| compound | symmetry | system | functional | remark | result | observed |
|---|---|---|---|---|---|---|
| ordered AlP₀.₅Sb₀.₅ | No. 156 | -1.5% biaxial strain in the (0001) plane | DFT-PBEsol | - | V/N 24.0 Å³ per atom | - |
| gallium(III) phosphide | - | at 0.5 GPa | HSE06@PBE | - | calculated Eg^dir 2.858 eV | GaP (F-43m) at ambient pressure: smallest direct gap 2.8 eV |
| hcp scandium | - | at 6 GPa | DFT-PBEsol | - | second-order elastic constant C13 44.89 GPa; second-order elastic constant C33 131.4 GPa; second-order elastic constant C44 37.40 GPa; Voigt-Reuss-Hill Poisson ratio ν_VRH 0.278; polycrystalline P-wave velocity 6.125 km s⁻¹; polycrystalline transverse sound velocity 3.397 km s⁻¹ | Sc (P63/mmc) at ambient pressure: longitudinal speed of sound 5.57 km/s, transverse speed of sound 3.07 km/s (polycrystal, transducer transit time); Sc (α, P63/mmc) at ambient pressure: Poisson's ratio 0.279; Sc (α, close-packed hexagonal, P63/mmc) at ambient pressure: C13 29.4 GPa (single crystal, 300 K); Sc (α, hcp, P63/mmc) at ambient pressure: C33 106.9 GPa (300 K), C44 27.7 GPa (300 K) |
| Al₂RhNi | No. 123 | - | DFT-PBEsol | - | theoretical density 7.169 g/cm3; ⟨dNN⟩ 2.514 Å; unit-cell edge length a 2.931 Å; c-axis length 5.813 Å; average distance from the Rh site to its 14 nearest neighbors 2.720 Å | - |
| delafossite copper(I) aluminate | No. 166 | -2% biaxial strain in the (0001) plane | DFT-PBEsol | - | unit-cell edge length a 2.794 Å; c-axis length 17.04 Å; theoretical density 5.301 g/cm3; ⟨dNN⟩ 1.866 Å; shortest bond length from Al to its first coordination sphere 1.888 Å; largest Al–ligand distance in the first coordination shell 1.888 Å | unstrained CuAlO2 (delafossite, R-3m): a = 2.857, c = 16.939 Å; unstrained CuAlO2 (rhombohedral, R-3m): density 5.104 g/cm³ (X-ray) |
| WTiC | No. 160 | - | DFT-PBEsol | doubtful: the cell is unstable against strain in DFT | second-order elastic constant C11 370.6 GPa; second-order elastic constant C12 152.6 GPa; second-order elastic constant C13 178.2 GPa; second-order elastic constant C33 360.9 GPa; second-order elastic constant C44 -55.61 GPa | - |
| zinc-blende boron monophosphide | - | +0.5% uniaxial strain along [111] | DFT (LDA) | - | V/N 11.4 Å³ per atom | unstrained BP (F-43m): volume 11.77 Å³/atom (diffraction) |
| Rh₃Hf | No. 221 | -2.4% biaxial strain in the (001) plane | DFT-PBEsol | - | DOS within ~0.2 eV of EF 0.862 states/eV per atom; mean magnitude of the group velocity on the Fermi surface 4.437 10⁵ m/s; intraband plasma frequency ωp (isotropic average) 6.183 eV; unscreened plasma energy in the basal plane 6.312 eV; intraband plasma energy for polarisation parallel to the c axis 5.917 eV; orientation-averaged ρλ product 7.003 10⁻¹⁶ Ω m² | - |
| delta-SnAu | - | +2% biaxial strain in the (11-20) plane | PET-OMAD-S (machine-learned potential) | - | strain-induced change in total energy 5.522 meV/atom; average in-plane stress (tensile positive) 1.917 GPa | - |
| α-GeTe | R3m | - | DFT-PBEsol | without LO-TO splitting | top zone-centre optical mode 122 cm-1 | highest zone-centre phonon 122 cm⁻¹ (rhombohedral, A1 mode, Raman) |
| PtCuAl2 | P3m1 | - | DFT-PBEsol | - | bulk resistivity at room temperature 8.4 micro-ohm cm | - |
| cubic BAs | F-43m | +1.5% biaxial strain in the (001) plane | PET-OMat-S+D3(BJ) (machine-learned potential) | - | direction-averaged lattice contribution to the thermal conductivity at 300 K 1034 W m⁻¹ K⁻¹; κL (⊥ c, 300 K) 1046 W m⁻¹ K⁻¹; lattice thermal conductivity parallel to c (300 K) 1010 W m⁻¹ K⁻¹; lattice thermal conductivity (κxx + κyy + κzz)/3 at 300 K with one isotope per element 1164 W m⁻¹ K⁻¹ | unstrained BAs (zincblende, F-43m): thermal conductivity 1300 W/(m K) (single crystal, 298 K), thermal conductivity 11.4 W/(cm K), thermal conductivity 1300 W/(m K) (single crystal, 298 K, nearly defect-free) |